First-principles data

Task: estimate the DFT (r2SCAN) result for Al7P5Sb2 in R3m.
Answer: E_f -0.53 eV atom⁻¹

Task: estimate the hybrid DFT (HSE06) result for lithium aluminum selenide in I-42d (-2.4% uniaxial deformation along [100], cell otherwise fixed).
Answer: computed E_g^dir 3.958 eV, directional harmonic mean hole mass ⟨1/m_h*⟩⁻¹ 0.567 m_0, strain energy 2.586 meV per atom and uniaxial stress σ (positive in tension) -1.464 GPa
Experiment gives unstrained LiAlSe2 (Pna21) a band gap of 3.6 eV (powder, optical band gap).

Q: What does MACE-MPA-0 (machine-learned potential) give for CaGeC2O6 in R-3?
A: The lowest optical phonon frequency at Γ (imaginary shown as negative) is -110.2 cm-1.

Task: estimate the DFT (r2SCAN) result for sulphur in C2/c (under 8 GPa pressure).
Answer: computed E_g^dir 2.093 eV

Q: What does SevenNet-0 (machine-learned potential) give for InZn2Rh3 in P4/mmm?
A: The bulk modulus B is 169 GPa.

Task: estimate the DFT (r2SCAN) result for ZnSnPb5Se7 in R3m.
Answer: E_f -0.59 eV atom⁻¹

Q: What does hybrid DFT (HSE06) give for wolframite-type MgWO4 in P2/c?
A: The lattice constant a is 4.690 Å, the unit-cell parameter b is 5.683 Å, the unit-cell parameter c is 4.928 Å, the crystallographic density D_x is 6.882 g/cc, the avg. NN distance r_NN is 1.872 Å and the β (conventional cell) is 90.69 °.
As measured, it has a = 4.689, b = 5.675, c = 4.929 Å (on the paper's own axes) and a density of 6.89 g/cm³.

Task: estimate the DFT (r2SCAN) result for Na2BeGeSb2 in P3m1.
Answer: electron effective mass m* 0.31 m_0